First-principles data

According to r2SCAN, SrZnOSe in P6₃mc has a density of 4.98 g/cm³, an energy above competing phases of 0 meV/atom and a cohesive energy of 4.16 eV/atom.

According to HSE06, CuPt-ordered Ga₀.₅Al₀.₅As in R3m has a theoretical least direct gap of 1.72 eV.

At the PBEsol, from the optical spectrum level, MgAl₂Ge₃ in P2/m (wavelength: 300, thickness: 10) shows a plasma energy of the free electrons of 9.98 eV.

At the r2SCAN level, TiNiPt₂ in P4/mmm shows a magnetic moment of 0.00 μB/atom.

At the r2SCAN level, BeZnSi in F-43m shows a density of 3.91 g/cm³, a cohesive energy of 3.07 eV/atom and a states at Fermi level of 0.158 per eV per atom.

According to PBE, Li₂YBiS₄ in R3̄m has an electron effective mass of 0.30 m_e.

At the r2SCAN level, Li₄TiO₄ in Cmcm shows a density of 2.61 g/cm³, an energy above competing phases of -5 meV/atom and a cohesive energy of 5.07 eV/atom.

According to r2SCAN, KI in P6₃/mmc has an electronic permittivity by r2SCAN of 2.30. In the lab, KI (rock-salt, Fm-3m) shows an electronic permittivity of 2.69 (square of optical refractive index).

According to optB86b-vdW, Ba4P2I in R-3m has a theoretical band gap of 0.00 eV.

At the r2SCAN level, Na2Ni3S4 in R-3m shows a volume of 19.2 Å³/atom.

According to r2SCAN, WMoAs2Se2 in Amm2 has a density of 8.01 g/cm³, an energy above competing phases of 126 meV/atom and a cohesive energy of 4.38 eV/atom.

At the r²SCAN+rVV10 level, Ca₁₁Sb₁₀ in I4/mmm shows a magnetic moment of 0.00 μB/atom.

According to r2SCAN, ScTiRh5P2 in P4/mmm has a width of the hyperbolic range of photon energy of 0.00 eV, a chroma C* of 1, a lightness L* of 82, a redness a* of 1, a yellowness b* of 0.00 and a least plasma energy over polarisations of 2.87 eV.

At the r2SCAN level, SrO₂ in I4/mmm shows a highest vibration at Γ, without the longitudinal shift of 928 cm⁻¹, a scattering efficiency of the strongest Raman line between 120 and 400 cm⁻¹ of 0.0 10⁻⁹ per cm and steradian and a scattering efficiency of all the Raman lines between 120 and 400 cm⁻¹, longitudinal ones aside of 0.0 10⁻⁹ per cm and steradian. Experimentally, it has a highest zone-centre phonon of 865 cm⁻¹ (powder, Raman).

According to r2SCAN, GeMoN2S in P3m1 has a magnetic moment of 0.00 μB/atom.

According to r2SCAN, orthorhombic Ba2SiO4 in Pnma (temperature: 300) has a lattice thermal conductivity in its best direction at 300 K by the Boltzmann equation in r2SCAN of 1.23 W/(m K), a mean lattice thermal conductivity with one isotope of each element at 300 K by the Boltzmann equation in r2SCAN of 1.14 W/(m K), a share of the heat-carrying phonons' scattering that is by four-phonon collisions at 300 K by the Boltzmann equation in r2SCAN of 21 % and a free path beyond which half of the heat is carried at 300 K by the Boltzmann equation in r2SCAN of 9.9 nm.

According to HSE06, ZrP₂O₇ in R3̄ has a theoretical least direct gap of 6.70 eV.

At the r2SCAN level, CaPb₄(PO₄)₃(OH) in P6₃ shows a density of 6.36 g/cm³, an energy above competing phases of 3 meV/atom and a cohesive energy of 5.04 eV/atom.

According to r2SCAN, elpasolite Cs₂NaScF₆ in Fm3̄m has an electronic permittivity of 2.29, a lowest optical vibration of 79 cm⁻¹ and a top vibration frequency of 514 cm⁻¹.

At the r2SCAN level, Cs₂TiWN₄ in I4̄ shows a formation energy of -1.01 eV/atom.

According to r²SCAN+rVV10, CsNbOF₄ in P4 has a formation energy of -3.33 eV/atom.

At the PBE level, MoOsB₂C in P6₃mc shows a magnetic moment of 0.00 μB/atom.

According to r2SCAN, PdBeSi₃ in P3m1 has a volume of 17.1 Å³/atom.

According to HSE06, Ga₂AlN₃ in Pmn2₁ has a theoretical band gap of 3.56 eV. As measured, Ga2AlN3 (alloy, P63mc) has a band gap of 4.09 eV (film, photoluminescence peak).